| Formula | Symmetry | Case | Theory | Remark | Result | experiment |
|---|---|---|---|---|---|---|
| Ba2CaWO6 (barium calcium tungstate) | I4/m, no. 87 | -1.5% biaxial strain in the (110) plane | DFT (PBEsol) | - | electron effective mass m* 0.80 m0 | - |
| BeZn3Se4 | R3m, no. 160 | on the lattice of BeZn3S4 | r2SCAN meta-GGA | - | calculated direct band gap 3.024 eV | - |
| CaMgF4 | Cmmm, no. 65 | - | DFT (PBE) | - | static dielectric constant κ 6.5 | - |
| NiCdZn2O4 | Amm2 | - | PET-OMat-S (machine-learned potential) | - | G_Hill 20.06 GPa; Young's modulus (Voigt–Reuss–Hill average) 56.51 GPa; isotropic Poisson ratio (VRH) 0.409; polycrystalline P-wave velocity 4.888 km s⁻¹; transverse elastic wave velocity in the polycrystal 1.921 km s⁻¹; Debye temperature from elastic wave velocities 269.1 K | - |
| WMoSTe3 | P3m1 | -2.4% uniaxial strain along [1-100] | rVV10 | without LO-TO splitting | maximum zone-center phonon frequency (no LO-TO splitting) 380 cm-1 | - |
| SnMgO2 | P4mm, no. 99 | - | PBEsol+D3 | doubtful: it relaxed to a cell whose proportions differ from the given one's by over 8% | average volume per atom 16.6 Å³ per atom | - |
| WNiSi4 | C2/m | - | DFT-LDA | - | average volume per atom 13.8 Å³ per atom | - |
| Hf2Zr4CB5 | P3m1, no. 156 | - | rSCAN | - | calculated E_g 0.00 eV | - |
| WMo3S8 | Pmm2 | -1% biaxial strain in the (010) plane | MACE-MPA-0+D3(BJ) (machine-learned potential) | - | ΔE vs. the undeformed cell 4.101 meV/atom; average in-plane stress (tensile positive) -3.776 GPa | - |
| ordered Hf0.25Zr0.5Ti0.25Se2 | P-4m2, no. 115 | - | PBEsol+U | - | electron effective mass m* 0.50 m0 | - |
| HfNi2Si2 | I4/mmm, no. 139 | - | DFT (PBEsol) | - | average DOS within approximately ±0.2 eV of the Fermi level 0.515 states/eV per atom | - |
| GeSb2S4 | - | nanosheet, +1% biaxial strain in its plane | DFT (PBEsol) | - | average nearest-neighbour interatomic distance 2.640 angstrom; thickness between the outermost atoms 9.703 angstrom; distance from antimony to the closest atom in its first coordination shell 2.644 angstrom; maximum first-shell bond length around antimony 2.866 angstrom | - |
| Cu3NbS4 | P-43m | on the lattice of Cu3VS4 | HSE06 hybrid DFT | - | calculated direct band gap 3.114 eV | - |
| TaNbVC2 | R3m, no. 160 | - | DFT (PBE) | - | average volume per atom 12.0 Å³ per atom | - |
| GeScSbSe2Te2 | I-4m2, no. 119 | -1.2% uniaxial strain along [001] | r2SCAN meta-GGA | - | average volume per atom 27.8 Å³ per atom | - |
| CaCu5-type LaNi5 | P6/mmm | +0.5% biaxial strain in the (0001) plane | DFT (PBEsol) | - | lattice parameter a 4.939 angstrom; unit-cell parameter c 3.904 angstrom; density 8.707 g/cc; average nearest-neighbour interatomic distance 2.489 angstrom; distance from lanthanum to the closest atom in its first coordination shell 2.851 angstrom; maximum first-shell bond length around lanthanum 3.148 angstrom | unstrained LaNi5 (P6/mmm): a = 5.012, c = 3.976 Å (diffraction), density = 8.3 g/cm³ (298 K, as-cast) |
| ordered ZnGa0.5Al1.5O4 | Cm, no. 8 | +0.8% biaxial strain in the (100) plane | DFT-LDA | doubtful | m_h* (harmonic average over directions) 1.615 m0 | - |
| Mo3Ru5 | Pmm2 | -1.5% biaxial strain in the (001) plane | r2SCAN meta-GGA | - | average DOS within approximately ±0.2 eV of the Fermi level 0.977 states/eV per atom; ΔE vs. the undeformed cell 11.13 meV/atom; average in-plane stress (tensile positive) -8.239 GPa | - |
| LiAg | R-3m, no. 166 | - | DFT (PBE) | - | average DOS within approximately ±0.2 eV of the Fermi level 0.332 states/eV per atom; Fermi velocity averaged over the Fermi surface 10.13 10⁵ m/s | - |
| TaWS2Se2 | P3m1, no. 156 | -4.5% biaxial strain in the (0001) plane | DFT-LDA | - | average DOS within approximately ±0.2 eV of the Fermi level 0.531 states/eV per atom | - |
| Fe3NiO | Pm-3m, no. 221 | - | DFT-LDA | - | calculated E_g 0.00 eV | - |
| Zr2NbN3 | I4/mmm | +1.5% uniaxial strain along [001], other dimensions held | DFT (PBE) | - | calculated E_g 0.00 eV | - |
| ordered Zn0.5Hg0.5S0.5Se0.5 | R3m, no. 160 | - | PET-OMat-S (machine-learned potential) | - | C44 19.52 GPa; isotropic Poisson ratio (VRH) 0.317; polycrystalline P-wave velocity 3.614 km s⁻¹; transverse elastic wave velocity in the polycrystal 1.869 km s⁻¹; Debye temperature from elastic wave velocities 212.4 K | - |
| ordered In0.75Ga0.25Sb | Cm, no. 8 | -1% biaxial strain in the (001) plane | DFT (PBE) | - | ΔE vs. the undeformed cell 1.425 meV/atom; average in-plane stress (tensile positive) -0.668 GPa | - |